{"formula": "orthorhombic BiSb2Au3F18", "sg": "Immm", "xc": "PET-MAD-S 1.6 (machine-learned potential)", "mean atomic volume [Å³ per atom]": 21.4}
{"formula": "orthorhombic BiRh6Mg5", "sg": "Cmmm", "xc": "r2SCAN meta-GGA", "mean atomic volume [Å³ per atom]": 15.3}
{"formula": "cattierite (cobalt disulphide)", "xc": "SevenNet-0 (machine-learned potential)", "mean atomic volume [Å³ per atom]": 13.9, "experimental value": "volume = 14.16 Å³/atom (295 K, diffraction)"}
{"formula": "monoclinic GaAl3Ru2", "sg": "C2", "xc": "TM", "mean atomic volume [Å³ per atom]": 13.7}
{"formula": "BaCaTi2O6", "sg": "P4mm", "xc": "r²SCAN+rVV10", "mean atomic volume [Å³ per atom]": 12.1}
{"formula": "orthorhombic Sn2RuLa5", "sg": "Pbam", "xc": "GGA-PBEsol", "mean atomic volume [Å³ per atom]": 30.2}
{"formula": "Hf2C", "sg": "R-3m", "xc": "GGA-PBEsol", "mean atomic volume [Å³ per atom]": 16.0}
{"formula": "monoclinic Ag3RbTe2", "sg": "C2/m", "xc": "GGA-PBEsol", "mean atomic volume [Å³ per atom]": 27.4, "experimental value": "volume = 28.47 Å³/atom (diffraction)"}
{"formula": "orthorhombic mercury(II) selenide", "sg": "Cmc2_1", "xc": "r2SCAN meta-GGA", "mean atomic volume [Å³ per atom]": 29.6, "experimental value": "HgSe (F-43m): volume = 28.15 Å³/atom (diffraction)"}
{"formula": "Na2Cd2AsP", "sg": "P-4m2", "xc": "GGA-PBEsol", "mean atomic volume [Å³ per atom]": 22.0}
{"formula": "tetragonal Cu2RhSc", "sg": "I4/mmm", "xc": "DFT-LDA", "mean atomic volume [Å³ per atom]": 13.2}
{"formula": "cubic Co6Ta2B", "sg": "Fm-3m", "xc": "GGA-PBEsol", "mean atomic volume [Å³ per atom]": 10.9}
{"formula": "monoclinic Sc3YCNS2", "sg": "C2/m", "xc": "r2SCAN meta-GGA", "mean atomic volume [Å³ per atom]": 15.7}
{"formula": "orthorhombic CSi2Ge", "sg": "Pmn2_1", "xc": "GGA-PBEsol", "mean atomic volume [Å³ per atom]": 15.3}
{"formula": "monoclinic Ga2SeSTe", "sg": "Cc", "xc": "GGA-PBEsol", "mean atomic volume [Å³ per atom]": 26.6}
{"formula": "orthorhombic Pt4Ni3Fe2", "sg": "Fmm2", "xc": "GGA-PBEsol", "mean atomic volume [Å³ per atom]": 12.8}
{"formula": "tetragonal PdPtCaGe2", "sg": "I-4m2", "xc": "GGA-PBEsol", "mean atomic volume [Å³ per atom]": 18.5}
{"formula": "cubic GaZnPdRh", "sg": "F-43m", "xc": "r2SCAN meta-GGA", "mean atomic volume [Å³ per atom]": 13.7}
{"formula": "matlockite-type yttrium oxide chloride", "xc": "r2SCAN meta-GGA", "mean atomic volume [Å³ per atom]": 16.9, "experimental value": "volume = 16.75 Å³/atom (diffraction)"}
{"formula": "triclinic SrGe2O5", "sg": "P-1", "xc": "DFT-LDA", "mean atomic volume [Å³ per atom]": 11.5}
{"formula": "monoclinic Pb3S2Te", "sg": "C2/m", "xc": "PET-OMAD-S (machine-learned potential)", "mean atomic volume [Å³ per atom]": 28.4}
{"formula": "monoclinic yttrium(III) oxide", "sg": "C2/m", "xc": "HSE06 hybrid DFT", "mean atomic volume [Å³ per atom]": 13.5, "experimental value": "Y2O3 (Ia-3): volume = 14.87 Å³/atom (diffraction)"}
{"formula": "tetragonal NiPdLaGe2", "sg": "P4/nmm", "xc": "SevenNet-l3i5 (machine-learned potential)", "mean atomic volume [Å³ per atom]": 18.5}
{"formula": "rhombohedral ScRbPo2", "sg": "R-3m", "xc": "r²SCAN+D3(BJ)-ATM+SOC", "mean atomic volume [Å³ per atom]": 36.3}
{"formula": "orthorhombic KCNS", "sg": "Pbcm", "xc": "PET-OMat-S (machine-learned potential)", "mean atomic volume [Å³ per atom]": 22.3, "experimental value": "volume = 20.93 Å³/atom (diffraction)"}
{"formula": "tetragonal SnHgCs2Te4", "sg": "I-42m", "xc": "HSE06 hybrid DFT", "mean atomic volume [Å³ per atom]": 41.0}
{"formula": "monoclinic SnBePSb", "sg": "Cc", "xc": "r2SCAN meta-GGA", "mean atomic volume [Å³ per atom]": 23.7}
{"formula": "monoclinic AlMnB", "sg": "P2/m", "xc": "GGA-PBEsol", "mean atomic volume [Å³ per atom]": 10.8}
{"formula": "tetragonal Al2In2Ti3Hf", "sg": "I4mm", "xc": "GGA-PBEsol", "mean atomic volume [Å³ per atom]": 17.7}
{"formula": "elemental silicon", "xc": "r2SCAN meta-GGA", "mean atomic volume [Å³ per atom]": 20.2, "experimental value": "volume = 20.02 Å³/atom (298 K, diffraction)"}
{"formula": "orthorhombic Co6Fe4MnGe", "sg": "Imm2", "xc": "r2SCAN meta-GGA", "mean atomic volume [Å³ per atom]": 11.6}
{"formula": "tetragonal PbCaS2", "sg": "P4/mmm", "xc": "MACE-MPA-0 (machine-learned potential)", "mean atomic volume [Å³ per atom]": 25.5}